{"formula": "Ta2TiSi2C5", "sg": "P3m1", "case": "P3m1 order with 10% unlike pairs", "xc": "DFT (PBEsol)", "cell volume per atom [Å³ per atom]": 12}
{"formula": "FeRu5Sn6", "sg": "No. 12", "xc": "AM05", "density of states within about 0.4 eV of the Fermi energy [states/eV per atom]": 0.904, "electron spin polarization in an energy window around E_F [%]": -18.27, "maximum spin magnetic moment on a single atom [μ_B]": 2.620}
{"formula": "Co4RuSi5", "sg": "No. 83", "xc": "HSE06 hybrid DFT", "ΔE_f [eV/atom]": -0.2}
{"formula": "La4Ge2SSe", "sg": "Cmmm", "xc": "r2SCAN meta-GGA", "ΔE_f [eV/atom]": -1.7}
{"formula": "Sc2Fe2Ge3", "sg": "No. 63", "xc": "DFT (PBEsol)", "ΔE_f [eV/atom]": -0.6}
{"formula": "BaOsF6", "sg": "No. 166", "xc": "SevenNet-l3i5 (machine-learned potential)", "ΔE_f [eV/atom]": -2.6}
{"formula": "AsO2", "sg": "No. 53", "case": "at 1.5 GPa", "xc": "HSE06+D3(BJ)", "calculated electronic band gap [eV]": 0.0}
{"formula": "Mn4P3", "sg": "No. 12", "case": "at 6 GPa", "xc": "DFT (PBEsol)", "remark": "doubtful: the cells may be in different spin or electronic states, so their differences needn't come from the stated change", "net magnetization [μ_B/atom]": 0.4}
{"formula": "Zr8Cu2FeNi", "sg": "No. 89", "case": "[001], [110] shear strain component = +5.4%", "xc": "SevenNet-l3i5 (machine-learned potential)", "strain-induced change in total energy [meV/atom]": 2.800, "shear stress [GPa]": 0.891}
{"formula": "V3Fe4Ga", "sg": "No. 47", "xc": "DFT (PBEsol)", "bulk elastic modulus [GPa]": 242}
{"formula": "Zr3TaC2N2", "sg": "No. 166", "xc": "BLYP", "density of states within about 0.2 eV of the Fermi energy [states/eV per atom]": 0.303}
{"formula": "TaRuAgO6", "sg": "P312", "xc": "MACE-MPA-0 (machine-learned potential)", "bulk elastic modulus [GPa]": 68}
{"formula": "Rh2CoSn", "sg": "I4/mmm", "xc": "DFT-LDA", "local orbital moment on the most magnetic species [μ_B]": 0.117}
{"formula": "Ni5GaP", "sg": "P4/mmm", "case": "on the lattice of Pd5GaP", "xc": "HSEsol", "density of states within about 0.2 eV of the Fermi energy [states/eV per atom]": 0.147}
{"formula": "BaAu2Si", "sg": "No. 194", "xc": "MACE-MPA-0 (machine-learned potential)", "second-order elastic constant C44 [GPa]": 14.69, "VRH Poisson's ratio": 0.354, "aggregate compressional wave velocity V_P [km/s]": 2.816, "speed of sound (shear waves, polycrystal) [km/s]": 1.337, "Debye characteristic temperature from elastic data [K]": 152.4}
{"formula": "cubic double perovskite Sr2AlNbO6", "case": "biaxially strained by +1.5% in the (111) plane", "xc": "HSE06 hybrid DFT", "cell length a [Å]": 7.828, "mass density [g/cm^3]": 5.418, "mean nearest-neighbor separation [Å]": 2.098, "shortest O nearest-neighbour distance [Å]": 1.932, "longest O–neighbour distance in the first coordination sphere [Å]": 1.982, "strain along the (111) plane normal [%]": -0.790, "lab value": "unstrained Sr2AlNbO6 (Fm-3m): a = 7.779 Å (295 K, X-ray powder diffraction)"}